{"formula": "orthorhombic SrMg5Ga2", "sg": "Immm", "xc": "r2SCAN", "volume [Å³ per atom]": 24.0}
{"formula": "monoclinic Ac2(CN2)Se2", "sg": "C2/m", "xc": "r2SCAN", "volume [Å³ per atom]": 23.7}
{"formula": "trigonal Na2Zr(OH)6", "sg": "P-3", "xc": "r2SCAN+rVV10", "volume [Å³ per atom]": 9.4}
{"formula": "monoclinic CaVO2(PO4)", "sg": "P2_1/c", "xc": "r2SCAN", "volume [Å³ per atom]": 11.8}
{"formula": "monoclinic V4W3Cr2", "sg": "C2/m", "xc": "r2SCAN", "volume [Å³ per atom]": 13.7}
{"formula": "marcasite iron ditelluride", "xc": "r2SCAN", "volume [Å³ per atom]": 21.2, "lab value": "volume 21.44 Å³/atom (diffraction)"}
{"formula": "La6RuAg2", "sg": "P21/c", "xc": "r2SCAN", "volume [Å³ per atom]": 31.0}
{"formula": "KTl2TbCl6", "sg": "P21/c", "xc": "r2SCAN+rVV10", "volume [Å³ per atom]": 30.4}
{"formula": "Cu4GaSn", "sg": "Cmcm", "xc": "r2SCAN", "volume [Å³ per atom]": 14.2}
{"formula": "monoclinic La3PO3", "sg": "C2/m", "xc": "r2SCAN", "volume [Å³ per atom]": 20.7}
{"formula": "tetragonal SmRu2P2", "sg": "I4/mmm", "xc": "r2SCAN", "volume [Å³ per atom]": 16.0}
{"formula": "monoclinic In2Ga", "sg": "C2/m", "xc": "r2SCAN", "volume [Å³ per atom]": 23.8}
{"formula": "orthorhombic Mg5Pt6Ga", "sg": "Immm", "xc": "r2SCAN", "volume [Å³ per atom]": 15.3}
{"formula": "cubic LaYbZn2", "sg": "Fm-3m", "xc": "r2SCAN", "volume [Å³ per atom]": 24.7}
{"formula": "trigonal BaSrMgCl6", "sg": "P-31c", "xc": "r2SCAN+rVV10", "volume [Å³ per atom]": 30.2}
{"formula": "rhombohedral HfZr3Sb4", "sg": "R3", "xc": "r2SCAN", "volume [Å³ per atom]": 22.6}